cubic CsKUBr6 (cesium potassium uranium bromide) (F-43m, #216) by PBEsol → enthalpy of formation -1.65 eV atom⁻¹
VPt5 (P4/mmm) by MS1 → enthalpy of formation -0.32 eV atom⁻¹
rhombohedral VGaO3 (vanadium gallium oxide) (R3c, #161) by HSE06 → largest atomic spin magnetic moment 1.878 Bohr magnetons
orthorhombic intermetallic BaAu (Pnma, #62) by PBEsol+D3(BJ) → DOS within ~0.2 eV of E_F 0.637 states/eV per atom
tetragonal intermetallic LuNiGa5 (P4/mmm, #123) by HSE06 → DOS within ~0.2 eV of E_F 0.337 states/eV per atom
rhombohedral ordered AlP0.5As0.5 (R3m, #160), ε_biax = -1.6% in the (10-10) plane by HSE06 → lattice parameter along the a axis 6.761 angstrom, lattice parameter b 3.956 angstrom, unit-cell parameter c 6.712 angstrom, ρ_calc 3.136 g cm⁻³, mean NN distance 2.370 angstrom, minimum first-shell coordination distance d_min of Al 2.346 angstrom
trigonal BaRhO6Br (P312, #149) by HSE06 → volume per atom 14.2 Å³/atom
trigonal AlB7P6As2 (P3m1, #156) by MACE-MPA-0 (machine-learned potential) → lowest Γ-point phonon frequency excluding acoustic modes (imaginary reported as negative) 44.03 cm⁻¹
hexagonal LiVTe2 (lithium vanadium telluride) (P63/mmc, #194) by SevenNet-l3i5 (machine-learned potential) → volume per atom 23.3 Å³/atom
Fe2Co2Al (R-3m) by PBEsol → lowest Γ-point phonon frequency excluding acoustic modes (imaginary reported as negative) 216.8 cm⁻¹
tetragonal PbHg4Se2Te3 (I-4m2, #119) by PET-OMat-S (machine-learned potential) (remark: without LO-TO splitting) → top zone-centre optical mode 139 cm⁻¹
tetragonal intermetallic RuMn2Al3 (P4/mmm, #123) by PBEsol → ρ_calc 6.302 g cm⁻³, mean NN distance 2.537 angstrom, lattice parameter along the a axis 2.933 angstrom, unit-cell parameter c 8.943 angstrom, mean bond length between the Mn site and its 14 nearest neighbours 2.728 angstrom
HfPd2Cu (P4/mmm) by WC (remark: doubtful: it includes the strain energy of another functional's geometry) → energy relative to the I4/mmm phase 84.36 meV atom⁻¹
monoclinic Cs2CaCu2S4 (cesium calcium copper sulfide) (C2/m, #12) by PBEsol (remark: without LO-TO splitting) → top zone-centre optical mode 290 cm⁻¹
α-nickel(II) sulfide (P63/mmc, #194), ε_biax = -2.25% in the (0001) plane by r2SCAN → strain perpendicular to the (0001) plane 2.342 %
orthorhombic strontium orthogermanate (Fddd, #70), uniaxial strain ε = +0.8% along [100] by HSE06 → calculated VBM–CBM gap 5.19 eV
monoclinic C26H8F4N4S2 (P21/c, #14) by HSE06+D3 (remark: doubtful) → conduction-band effective mass 2.11 m_0
hexagonal Ti4CdSiC2 (P-6m2, #187) by PBEsol → c33 272.6 GPa, c44 77.95 GPa, ν_H 0.239, v_L (polycrystal) 7.073 km s⁻¹, speed of sound (shear waves, polycrystal) 4.141 km s⁻¹, Debye temperature from elastic constants 573.3 K
AsF3 (Ama2) by r2SCAN+D3(BJ) → median energy of optical transitions 9.924 eV
triclinic C7H16F3NO3S (P-1, #2), external pressure of 1 GPa by rVV10 (remark: doubtful: the cell isn't fully relaxed) → conduction-band effective mass 1.21 m_0
rhombohedral Ag6AsPO8 (R3, #146), ε_biax = -4.5% in the (10-10) plane by r2SCAN (remark: doubtful: the cells may differ in a second way, such as a distortion that only some of them made, so their differences needn't come from the stated change) → hole effective mass (harmonic mean over directions) 3.316 m_0
cubic Ba3GeO (Pm-3m, #221) by SevenNet-0 (machine-learned potential) → v_L (polycrystal) 3.406 km s⁻¹, speed of sound (shear waves, polycrystal) 1.797 km s⁻¹, Debye temperature from elastic constants 186.9 K
cubic TiF3Cl (Pm-3m, #221) by PBEsol → largest atomic spin magnetic moment 0.475 Bohr magnetons
monoclinic W2Mo2NbCrC6 (Cm, #8), ε_biax = -1.2% in the (001) plane by PBEsol → DOS within ~0.4 eV of E_F 0.347 states/eV per atom, E_strained − E_unstrained 7.027 meV atom⁻¹, mean in-plane stress (negative in compression) -9.571 GPa
orthorhombic ScSCl (Pmmn, #59) by optPBE-vdW → enthalpy of formation -2.24 eV atom⁻¹
hexagonal intermetallic YAuPb (P63/mmc, #194) by PBEsol → lowest Γ-point phonon frequency excluding acoustic modes (imaginary reported as negative) -83.17 cm⁻¹
monoclinic Mo2PtS6 (molybdenum platinum sulfide) (C2/m, #12), external pressure of 6 GPa by HISS → calculated VBM–CBM gap 0.00 eV
W4S6TeSe (Pm) by r2SCAN+D3(BJ) → volume per atom 19.2 Å³/atom
monoclinic niobium oxide dichloride (C2/m, #12) by LDA → calculated VBM–CBM gap 0.55 eV
tetragonal intermetallic Y3PdAg2 (P4/mmm, #123) by r2SCAN → volume per atom 23.0 Å³/atom
trigonal intermetallic NiAuAgIn2 (P3m1, #156), uniaxial strain ε = -1% along [11-20] by r2SCAN → volume per atom 19.0 Å³/atom
rocksalt rubidium fluoride (Fm-3m, #225) by PBEsol → static relative permittivity 6.8; vs lab value: static permittivity = 5.99 (4.2 K)